- BrCl$_{6}$Nb$_{3}$Te (space group No. 156): r²SCAN+rVV10 G 14 GPa, Young modulus 36 GPa
- Ca$_{4}$O$_{5}$Sr (space group No. 12): DFT (r2SCAN) net magnetic moment μ 0.00 Bohr magnetons per atom
- (116) Hf$_{2}$Sb surface (space group No. 139): DFT (PBEsol) γ$_{surf}$ 1.55 J m-2
- BeF$_{4}$K$_{2}$ (space group No. 62): DFT (r2SCAN) G 19 GPa, Young modulus 48 GPa
- O$_{13}$Ta$_{2}$Ti$_{4}$ (space group No. 10): DFT (r2SCAN) volume per atom 12.7 Å3/atom
- As$_{8}$GaSi$_{7}$V$_{8}$ (space group No. 115): DFT (r2SCAN) net magnetic moment μ 0.00 Bohr magnetons per atom
- (0001) MnO$_{6}$Ta$_{3}$ surface (space group No. 182): DFT (r2SCAN) E$_{vac}$ − E$_{F}$ 3.66 eV
- (01$\bar{1}$) Cd$_{8}$Mg$_{8}$NP$_{31}$Sn$_{16}$ surface (space group No. 1): DFT (r2SCAN) γ$_{surf}$ 0.78 J m-2
- FSeY (space group No. 63): hybrid DFT (HSE06) volume per atom 22.1 Å3/atom; vs measured: FSeY (Pnma): volume 21.28 Å³/atom (diffraction)
- H$_{2}$KS$_{3}$ (space group No. 1): hybrid DFT (HSE06) calculated energy gap 3.11 eV
- Pd5AuSn2 (space group Cmmm): DFT (r2SCAN) net magnetic moment μ 0.00 Bohr magnetons per atom
- Al$_{2}$CoOs (space group No. 225): DFT (r2SCAN) volume per atom 12.6 Å3/atom
- In2O3 (space group Pbcn): hybrid DFT (HSE06) calculated minimum direct band gap 2.54 eV; vs measured: In2O3 (cubic, Ia-3): band gap 2.8 eV (direct)
- Bi$_{5}$K$_{3}$Ni$_{4}$Sc$_{4}$Se$_{2}$Y$_{2}$ (space group No. 160): r²SCAN+rVV10 formation enthalpy -0.92 eV per atom
- AgCl$_{6}$CuRe (space group No. 146): r²SCAN+rVV10 largest site-resolved magnetic moment 1.70 Bohr magnetons, magnetization 0.00 T, E(lowest non-FM order) − E(FM) -16 meV per magnetic atom
- (21$\bar{2}$) Au$_{4}$HfPd$_{2}$Zr surface (space group No. 13): DFT (r2SCAN) E$_{vac}$ − E$_{F}$ 4.56 eV
- InMnO$_{8}$P$_{2}$ (space group No. 12): r²SCAN+U formation enthalpy -2.34 eV per atom
- O$_{2}$Sn (space group No. 60): hybrid DFT (HSE06) calculated energy gap 3.11 eV; vs measured: O2Sn (phase not stated): band gap 3.5 eV (approximate value, undoped n-type)
- NaTaO3 (space group R-3): hybrid DFT (HSE06) calculated minimum direct band gap 6.39 eV, bandgap calculated with spin–orbit coupling (SOC) 6.32 eV; vs measured: NaTaO3 (orthorhombic perovskite, Pnma): band gap 4.0 eV; NaTaO3 (perovskite, Pnma): band gap 4.0 eV (powder, diffuse reflectance)
- RuSi (space group No. 62): DFT (r2SCAN) signed spin polarisation of the current (majority +, minority −) 0.00 %, lowest intraband plasma frequency over all polarization directions 3.36 eV, intraband plasma frequency maximised over crystal directions 3.59 eV, resistivity scaling figure of merit ρ$_{0}$ × λ 13.7 10⁻¹⁶ Ω m², ρ × λ (best axis) 12.9 10⁻¹⁶ Ω m², worst-axis ρλ product 14.6 10⁻¹⁶ Ω m²
- Ca$_{2}$Mg$_{2}$S$_{3}$Se (space group No. 13): DFT (r2SCAN) K$_{0}$ 66 GPa
- B$_{2}$Co$_{5}$FeSc$_{2}$ (space group No. 127): DFT (r2SCAN) volume per atom 11.1 Å3/atom
- MgCrB4 (space group Immm): DFT (r2SCAN) G 182 GPa, Young modulus 404 GPa
- Al$_{4}$Si$_{2}$W (space group No. 63): DFT (PBEsol) net magnetic moment μ 0.00 Bohr magnetons per atom
- CrHfMnO$_{7}$ (space group No. 163): r²SCAN+U+rVV10 volume per atom 12.2 Å3/atom
- BiCsO$_{2}$ (space group No. 57): r²SCAN+rVV10 formation enthalpy -1.46 eV per atom
- monoclinic AlNbCl8 (space group C2/c, No. 15): hybrid DFT (HSE06) calculated minimum direct band gap 3.48 eV, bandgap calculated with spin–orbit coupling (SOC) 3.44 eV
- NbNi8 (space group I4/mmm), (301) surface: DFT (PBEsol) E$_{vac}$ − E$_{F}$ 5.04 eV
- NaCu5As2S8 (space group Pm), (110) surface: DFT (r2SCAN) γ$_{surf}$ 0.21 J m-2
- RbSn (space group No. 142): hybrid DFT (HSE06) net magnetic moment μ 0.00 Bohr magnetons per atom
- GdO$_{24}$Sc$_{15}$ (space group No. 5): DFT (r2SCAN) K$_{0}$ 178 GPa
- Be$_{5}$O$_{7}$Zn$_{2}$ (space group No. 5): DFT (r2SCAN) theoretical density 4.25 g/cc, E$_{hull}$ (compound itself excluded from the hull) 69 meV atom⁻¹, cohesive energy per atom 5.51 eV per atom